A sheet of InS was studied in DFT (LDA), where its electron affinity (EA) equals 4.62 eV.
CsSnF3 (cesium tin fluoride) (Pm-3m) was studied in DFT (r2SCAN), where its computed band gap equals 1.77 eV.
Within DFT (LDA), CdSnO2 (I4mm) is found to have an elastic stiffness c33 of 178.4 GPa, an elastic stiffness c44 of 22.66 GPa and a polycrystalline Poisson's ratio ν (Hill average) of 0.383.
Within DFT (r2SCAN), rock-salt RbBr (Fm-3m) (at 4 GPa) is found to have a conduction-band effective mass of 0.35 m_e.
ScSe (scandium monoselenide) (P-3m1) (-2% equibiaxial strain in (0001)) was studied in DFT (LDA), where its computed band gap equals 0.00 eV.
HgAsNI2 (Amm2) (on the lattice of HgPNI2) was studied in rev-vdW-DF2, where its computed band gap equals 0.99 eV.
Zn2HfSiO6 (R3) was studied in MACE-MPA-0 (machine-learned potential), where its wavenumber of the lowest-lying optical phonon at the Brillouin zone centre (negative if imaginary) equals 98.09 cm^-1.
TaMoC2 (R-3m) (+3.6% equibiaxial strain in (10-10)) was studied in DFT (LDA) (remark: doubtful: it includes the strain energy of another functional's geometry), where its energy relative to the unstrained structure equals 64.61 meV per atom.
Within DFT-PBEsol, SrBiO3 (P21/c) is found to have a volume per atom of 15.4 Å^3/atom. In experiments on it, the volume is 15.38 Å³/atom (diffraction).
PtCo3Si4 (Amm2) (+0.5% equibiaxial strain in (010)) was studied in DFT-PBE, where its total magnetic moment per atom equals 0.20 μB per atom.
Within AM05, AlMoN2 (P63/mmc) is found to have a DOS within ~0.2 eV of EF of 0.305 states/eV per atom.
Within DFT (r2SCAN), beta-Mg2P2O7 (C2/m) is found to have an average P-site bond length (4 nearest neighbors) of 1.532 Å.